Compound & Symmetry & System & Functional & Remark & Result & expt. \\
\hline
Nb4ZnC2P & P-6m2 & neutral P vacancy, 32-atom cell & r2SCAN meta-GGA & - & mean outward NN displacement Δr around the defect 0.024 angstrom; largest displacement of a host atom 0.060 angstrom & - \\
V$_2$RhC & R3m & - & r2SCAN meta-GGA & - & N(E) within ~0.2 eV of E$_F$ 0.672 states/eV per atom; average electron speed at the Fermi level 2.859 10⁵ m/s & - \\
MgSc3Au2 & P4/mmm & - & rMS-RPBEl & - & N(E) within ~0.4 eV of E$_F$ 0.784 states/eV per atom & - \\
inverse spinel Fe$_3$O$_4$ & - & Cl-on-Fe substitution (4-fold site), 1 in every 12 substituted & r2SCAN meta-GGA & - & cell length a 8.546 angstrom; mean distance between the dopant and its 4 nearest neighbours 2.317 angstrom; volumetric strain based on volume per atom 3.415 % & - \\
HgZn$_5$S$_6$ & P3m1 & Cl-on-S substitution (site 5 of 6), 1 in every 24 substituted & DFT (PBEsol) & doubtful & total spin magnetic moment of the cell 0.455 Bohr magnetons; largest local magnetic moment (spin contribution) 0.018 Bohr magnetons & - \\
RuPtO4 & P21/c & neutral N interstitial, 24-atom cell & optB88-vdW & - & N(E) within ~0.4 eV of E$_F$ 0.449 states/eV per atom & - \\
Cu$_2$HgO$_4$ & I4$_1$/amd & neutral Hg vacancy, 28-atom supercell & r2SCAN+D4 & - & total spin magnetic moment of the cell 2 Bohr magnetons; largest local magnetic moment (spin contribution) 0.340 Bohr magnetons & - \\
Sr4Ca3 & - & (110) film, about 10 Å thick ({110} on the underlying cubic axes), with Y for the outermost Ca & vdW-DF-cx & - & work function φ 1.4 eV & - \\
Al$_2$BP$_2$As & P3m1 & Sn-on-Al substitution (site 4 of 4), 1 in every 16 substituted & r2SCAN meta-GGA & doubtful & substitutional energy 2.3 eV & - \\
cubic In$_2$O$_3$ & - & Fe-on-In substitution (site 1 of 2), 1 in every 16 substituted & vdW-DF2 & doubtful & theoretical widest DOS gap near the Fermi level E$_F$ 0.686 eV & undoped In2O3 (Ia-3): band gap 2.7 eV (300 K, indirect) \\
GeS & P3m1 & atomically thin sheet, 5 ML & EV93 & doubtful & work function φ 5.7 eV & GeS (Pnma): work function 5.32 eV (photoemission) \\
NbNi$_4$ (001) & Imma & film thickness 12.2 Å & HSE12 & - & work function φ 4.4 eV & - \\
Mg$_4$SnSiO$_8$ & P3m1 & neutral O vacancy (site 3 of 4), 42-atom supercell & SCAN & - & theoretical widest DOS gap near the Fermi level E$_F$ 2.373 eV; theoretical electronic gap between occupied and empty levels 2.373 eV & - \\
LaAu$_2$ZnAl$_2$ (11-20) & P-3m1 & film thickness 4.4 Å & WC & doubtful: it includes the strain energy of another functional's geometry & surface energy per unit area 1.3 J m⁻² & - \\
InBi & P4/nmm & As-on-In substitution, 1 in every 16 substituted & DFT (PBEsol) & - & cell length a 4.921 angstrom; unit-cell edge length c 4.816 angstrom; mean distance between the dopant and its 12 nearest neighbours 3.433 angstrom; volumetric strain based on volume per atom -0.467 % & - \\
MgBeZnTe$_3$ & P3m1 & neutral Te vacancy (next to 3 Be and 1 Zn), 24-atom supercell & HSE06 hybrid DFT & - & theoretical widest DOS gap near the Fermi level E$_F$ 1.849 eV; theoretical electronic gap between occupied and empty levels 1.849 eV & - \\